Calculated properties

LDA predicts that Zr2SnGeO8 [I-42m] has an average volume per atom of 10.6 Å³ per atom.

PBE predicts that RhPtO4 [Cmmm] has an average volume per atom of 10.9 Å³ per atom.

PBEsol gives ordered PdAs1.5P0.5 [P1] an average volume per atom of 18.7 Å³ per atom.

AM05 predicts that ordered Hf0.25Zr0.75O2 [C2/m] has an average volume per atom of 12.7 Å³ per atom.

GFN1-xTB (tight binding) gives CuAu-I Al0.5Ga0.5As an average volume per atom of 22.8 Å³ per atom.

PBEsol predicts that Zr3C2 [R-3c] has an average volume per atom of 15.1 Å³ per atom.

r2SCAN predicts that CoNiSi2 [P21] has an average volume per atom of 10.8 Å³ per atom.

PBEsol predicts that ordered Nb3Al0.5Ga0.5 [Pm-3] has an average volume per atom of 16.9 Å³ per atom.

rVV10 predicts that ordered Sn0.5Ge0.5Bi2S4 [C2/m] has an average volume per atom of 25.9 Å³ per atom.

r2SCAN gives Y2InN3 [P4/mmm] an average volume per atom of 14.1 Å³ per atom.

PBEsol gives Cd2ZnS2Se [Imm2] an average volume per atom of 23.9 Å³ per atom.

PET-OMat-S (machine-learned potential) predicts that InBP2 [R3m] has an average volume per atom of 18.3 Å³ per atom.

Experimentally, SnTe (Fm-3m) has a volume of 31.11 Å³/atom (diffraction). PBEsol predicts that rock-salt SnTe [Fm-3m] has an average volume per atom of 30.9 Å³ per atom.

r2SCAN gives SnGe2Si5C4 [Pm] an average volume per atom of 14.1 Å³ per atom.

r2SCAN gives ordered Zr0.75Ti0.25O2 [I-42m] an average volume per atom of 11.1 Å³ per atom.

PBEsol gives ordered Cs0.25Rb0.75H [Pm-3m] an average volume per atom of 27.4 Å³ per atom.